With LDA, we obtain for CNH6F (space group R3m, rhombohedral) ((0001) in-plane biaxial strain of +1.5%) a V/N of 7.6 A^3/atom.

Calculations on RbNaMg2P2 (space group P4mm) with BEEF-vdW yield a V/N of 25.8 A^3/atom.

Calculations on Ni2CoFe (space group P4/mmm, tetragonal) with OFR2 yield a V/N of 10.6 A^3/atom.

Calculations on C49 zirconium disilicide with OFR2 yield a V/N of 16.6 A^3/atom. In the lab, it shows a volume of 16.71 Å³/atom (diffraction).

Calculations on SnAuLa (space group P6_3mc, hexagonal) ((0001) in-plane biaxial strain of +2%) with OFR2 yield a V/N of 25.9 A^3/atom.

With MACE-MPA-0 (machine-learned potential), we obtain for AlNiCo2 (space group P4/mmm, tetragonal) a V/N of 11.3 A^3/atom.

Calculations on Zr3SnSTe7 (space group P3m1, trigonal) with r2SCAN+rVV10 yield a V/N of 30.5 A^3/atom.

With r2SCAN+D3(BJ)-ATM, we obtain for aluminium orthophosphate (space group P2_1, monoclinic) a V/N of 14.8 A^3/atom. Measurements on AlPO4 (P3121) find a volume of 12.89 Å³/atom (diffraction).

With PET-MAD-S 1.6 (machine-learned potential), we obtain for Cu4InSn (space group F-43m) a V/N of 15.0 A^3/atom.

With rVV10, we obtain for TiHf2S6 (space group C2/m, monoclinic) a V/N of 21.7 A^3/atom.

With CHGNet 0.3.0 (machine-learned potential), we obtain for copper indium ditelluride (space group I-42d, tetragonal) a V/N of 31.2 A^3/atom. As measured, it has a volume of 29.33 Å³/atom (diffraction).

Calculations on GaMgZn2Sr (space group I4mm, tetragonal) with PBEsol yield a V/N of 21.7 A^3/atom.

With PET-MAD-S 1.6 (machine-learned potential), we obtain for Pd2Ta (space group Immm, orthorhombic) (remark: doubtful: it relaxed to a cell whose proportions differ from the given one's by over 8%) a V/N of 15.6 A^3/atom. Measurements on it find a volume of 15.36 Å³/atom (diffraction).

Calculations on CdLiKSe2 (space group I-4m2, tetragonal) with PBEsol yield a V/N of 25.1 A^3/atom.

With PBEsol, we obtain for Ga5PAsSb3 (space group R3m) a V/N of 25.6 A^3/atom.

With r2SCAN, we obtain for Zn3Pd2 (space group P-3m1, trigonal) a V/N of 15.8 A^3/atom.

With SG4, we obtain for GaInK2H4 (space group Amm2, orthorhombic) a V/N of 19.5 A^3/atom.

With SevenNet-l3i5 (machine-learned potential), we obtain for TiAgNaRb2Se4 (space group C222, orthorhombic) a V/N of 33.1 A^3/atom.

With r2SCAN, we obtain for FeGe2 (space group I4/mcm) a V/N of 14.4 A^3/atom.

Calculations on Ta2SrBa3O9 (space group P-3m1, trigonal) with HSE06 yield a V/N of 15.6 A^3/atom. As measured, Ta2SrBa3O9 (P63/mmc) has a volume of 16.34 Å³/atom (diffraction).

Calculations on Hf3Si2 (space group P4/mbm) (-1% biaxial strain in the (110) plane) with MACE-MPA-0 (machine-learned potential) yield a V/N of 17.6 A^3/atom.

Calculations on Cs2H4AsP (space group Imm2) with r2SCAN-L yield a V/N of 22.7 A^3/atom.

Calculations on SnNbHfS6 (space group R3, rhombohedral) with vdW-DF2 yield a V/N of 25.1 A^3/atom.

Calculations on Ta3ZrC4 (space group I4/mmm, tetragonal) with HSE06 yield a V/N of 11.4 A^3/atom.